First-principles data

SCAN gives PbHgSe2 in Amm2 a calculated energy gap of 0.00 eV.
vdW-DF-cx predicts that SbTiO3 in R3m has a D(E) averaged from about 0.2 eV below to about 0.2 eV above E_F of 0.701 states/eV per atom, a spin polarization near the Fermi level of 98.24 % and a largest on-site spin moment of 0.857 Bohr magnetons.
PBEsol+D3(BJ) predicts that Ag3AuCd2Ge2S4Se4 in C2 (remark: doubtful: it includes the strain energy of another functional's geometry) has an enthalpy of formation of -0.19 eV atom⁻¹.
HSE06+D3 predicts that C9H10N2 in P21 has a m_e* of 1.27 m0.
HSE06@PBE gives strontium metaniobate (SrNb2O6) in P-31m (at 7.5 GPa) a calculated E_g (direct) of 5.752 eV. Measurements on SrNb2O6 (P21/c) at ambient pressure find a band gap of 4.18 eV (powder, UV-vis diffuse reflectance absorption edge).
GGA-PBEsol gives CaSnS3 in Cmcm (same cell size and shape as SrSnS3) a bulk modulus K of 46 GPa.
HSE06 hybrid DFT predicts that LaCe2Sn3Bi6 in C2/m has a D(E) averaged from about 0.4 eV below to about 0.4 eV above E_F of 0.717 states/eV per atom.
HSE06 hybrid DFT predicts that PbGeSi4N8 in I-4 has a calculated energy gap of 3.38 eV.
SOGGA gives Ba2LuRuO6 in Fm-3m (relaxed from R-3) (remark: not the ground state) a largest on-site spin moment of 1.835 Bohr magnetons and a structural energy difference relative to the Fm-3m form of 0.00 meV/atom. When it is measured, the ordered moment is 2.43 μB (for Ru, with the magnetic form factor of Zr⁺, at 5 K, by neutron diffraction, on a powder).
GGA-PBEsol predicts that AuSi4P2 in C2/m has an average volume per atom of 17.4 Å^3/atom.
PET-OMat-S (machine-learned potential) gives ordered Hg0.5Zn0.5S0.5Se0.5 in P2/m an average volume per atom of 20.8 Å^3/atom.
HISS predicts that NiCo4Ge2 in R-3m (biaxial ε_∥ = +1.5%, (0001) plane) has a total magnetic moment per atom of 1.08 Bohr magnetons per atom.